Simulation summary

Calculations on BaAu6As2 (space group P4/mmm) with r²SCAN yield a K0 of 77 GPa.
Calculations on KZnAs (space group P6_3/mmc) with r²SCAN yield a K0 of 36 GPa.
With r²SCAN, we obtain for ZrBeC (space group P-6m2) a K0 of 217 GPa.
Calculations on WMn (space group Pm-3m) with GGA-PBE yield a K0 of 272 GPa.
With r²SCAN, we obtain for L21 Pd2ZrIn a K0 of 152 GPa.
With GGA-PBE, we obtain for Ti3PtB4 (space group P-6m2) a K0 of 220 GPa.
With r2SCAN+rVV10, we obtain for BiGaO3 (space group Pcca) a K0 of 99 GPa.
With r2SCAN+rVV10, we obtain for RbNaAu2O4 (space group Cmmm) a K0 of 45 GPa.
With r²SCAN, we obtain for Zr2Ir6B (space group Fm-3m) a K0 of 292 GPa.
Calculations on K2Hg3Ge2S8 (space group C2) with r2SCAN+rVV10 yield a K0 of 25 GPa.
With r²SCAN, we obtain for half-Heusler NbFeBi (space group F-43m) a K0 of 159 GPa.
Calculations on LiMgAs (space group F-43m) with r²SCAN yield a K0 of 51 GPa.
With r²SCAN, we obtain for LuHfTaB6 (space group P6/mmm) a K0 of 252 GPa.
With GGA-PBE, we obtain for MgPd (space group P4/mmm) a K0 of 94 GPa.
With r²SCAN, we obtain for LiV3Zn2B4 (space group Pmmm) a K0 of 129 GPa.
Calculations on Rh3Zn5 (space group Cmmm) with r2SCAN+rVV10 yield a K0 of 178 GPa.
With r2SCAN+rVV10, we obtain for TlHgF2 (space group P4/nmm) a K0 of 31 GPa.
With r2SCAN+U, we obtain for CoPt2ScO6 (space group Imma) a K0 of 229 GPa.
With r2SCAN+rVV10, we obtain for Bi3O4Cl (space group P4/mmm) a K0 of 78 GPa.
With r²SCAN, we obtain for TaRe2B6 (space group R-3m) a K0 of 329 GPa.
With r2SCAN+rVV10, we obtain for Tl4PbTe3 (space group R-3m) a K0 of 26 GPa.
Calculations on full-Heusler YPd2Pb with r²SCAN yield a K0 of 106 GPa.
In experiments on PdSn4 (Ccce), the bulk modulus is 89 GPa (powder). Calculations on PdSn4 (space group Ccce) with r²SCAN yield a K0 of 64 GPa.
With r2SCAN+rVV10, we obtain for TlMn3AlO8 (space group R-3m) a K0 of 67 GPa.